ZnCdMg2O4 in P-4m2, 4 GPa; PBEsol; lowest ω_opt(Γ) (< 0 if imaginary): 72.07 cm⁻¹; average κ_L at 300 K: 19.07 W/mK; κ_L (⊥ c, 300 K): 24.32 W/mK; c-axis lattice thermal conductivity at 300 K: 8.551 W/mK; mean phonon thermal conductivity κ_ph at 300 K, excluding phonon-isotope scattering: 20.16 W/mK
CdBaS2 in R-3m; r2SCAN (remark: without LO-TO splitting); maximum zone-center phonon frequency (no LO-TO splitting): 392 cm⁻¹
K2TeBr4I2 in I4/m; r2SCAN; reciprocal of the direction-averaged inverse hole effective mass: 1.124 m₀
TiTaGe in P-62m; HISS (remark: doubtful: the average over energy may be far from the value at the Fermi level itself, and can even change the other way); density of states N(E) averaged over approximately E_F ± 0.2 eV: 0.410 states/eV per atom
TaCs3S2Se2 in Fmm2; PBEsol; θ_D from elastic constants: 115.4 K
InCo3Mn2 in Cmmm; PBEsol; density of states N(E) averaged over approximately E_F ± 0.2 eV: 0.645 states/eV per atom; spin polarisation near the Fermi level: 56.98 %; modulus of rigidity (Hill average): 92.62 GPa; Young's modulus (Voigt–Reuss–Hill average): 240.1 GPa; highest spin moment of any atom: 2.736 μ_B; Poisson's ratio ν_H in the Hill approximation: 0.296
Li7TaO6 in R3, -1.2% uniaxial strain along [0001]; r2SCAN; static ε_r: 12
spinel Ga2CdO4 in Fd-3m; r2SCAN+D3(BJ) (remark: without LO-TO splitting); maximum zone-center phonon frequency (no LO-TO splitting): 728 cm⁻¹
TaCu3 in Pm-3m; SevenNet-0 (machine-learned potential); bulk modulus: 177 GPa
ScInSb2Se6 in Pm; HSE06+D3(BJ); effective mass of electrons: 0.39 m₀
GaNaP2Se3S3 in P1; r2SCAN+D3(BJ); reciprocal of the direction-averaged inverse hole effective mass: 1.127 m₀
AlNiHf2 in Pmm2; HISS; lowest ω_opt(Γ) (< 0 if imaginary): 53.02 cm⁻¹
NiPrO3 in R-3c; PBEsol; E_form: -2.3 eV per atom
Ba5Sb2OTe in P4/mmm; r2SCAN; computed band-gap energy: 0.9 eV
In4AlGaP2Sb4 in P1; r2SCAN; V/N: 30 Å^3/atom
Zr2Si in I4/mcm; PET-MAD-S 1.6 (machine-learned potential); V/N: 20 Å^3/atom; vs experiment: volume 19.29 Å³/atom (diffraction)
AlPtSr2 in Amm2; r2SCAN; density of states N(E) averaged over approximately E_F ± 0.2 eV: 0.620 states/eV per atom; avg. Fermi velocity v_F: 4.458 10⁵ m/s; direction-averaged ω_p: 3.671 eV; (ρλ)_avg over directions: 19.98 10⁻¹⁶ Ω m²
InRbF2Cl2 in P4/mmm, in the unit cell of CsInF2Cl2; RS-DDH; computed band-gap energy: 6.6 eV
K2GaH5 in P4/mmm; SevenNet-0 (machine-learned potential); bulk modulus: 19 GPa
LuGe2TaO8 in I-4; PBEsol (remark: without LO-TO splitting); maximum zone-center phonon frequency (no LO-TO splitting): 777 cm⁻¹
AlAgSiS4 in I-4; r2SCAN+D4; reciprocal of the direction-averaged inverse hole effective mass: 1.440 m₀
CoNiO2 in R-3m; PBEsol; V/N: 9 Å^3/atom
PtAl3La4Ge4 in C2; r2SCAN; density of states N(E) averaged over approximately E_F ± 0.4 eV: 0.423 states/eV per atom; max. Γ phonon freq. (computed cell): 347.6 cm⁻¹; mixing energy relative to LaAlGe and LaPtGe in the I41md structure: 5.933 meV/atom
SnPdPtMg in F-43m; HSEsol; computed band-gap energy: 0.0 eV